When Tl [Im-3m] is calculated with PBE, the average v_F is 12.12 10⁵ m/s, the G_Hill is 5.57 GPa, the polycrystalline Young's modulus (Hill) is 15.62 GPa, the elastic constant C11 is 29.78 GPa, the elastic constant C12 is 24.56 GPa and the elastic constant C44 is 9.22 GPa. When Tl (Im-3m) is measured, the C11 is 43 GPa (at 523 K, by inelastic neutron scattering), the C12 is 39 GPa (at 523 K, by inelastic neutron scattering) and the C44 is 12 GPa (at 523 K, by inelastic neutron scattering). When Tl (P63/mmc) is measured, the shear modulus is 2.66 GPa. When Tl (hexagonal, P63/mmc) is measured, the Young's modulus is 8.1 GPa.
When Cr2PtSe2Te4 [P3m1] is calculated with HSEsol, the calculated energy gap is 0.00 eV.
We ran PBE on CaOsS3 [Pm-3m] and found that its atomic volume is 21.0 Å³/atom.
When InCu2AuSn2 [I4mm] (at the lattice parameters of AgCu2AuSn2) is calculated with PBEsol, the density of states within about 0.2 eV of the Fermi energy is 0.314 states/eV per atom.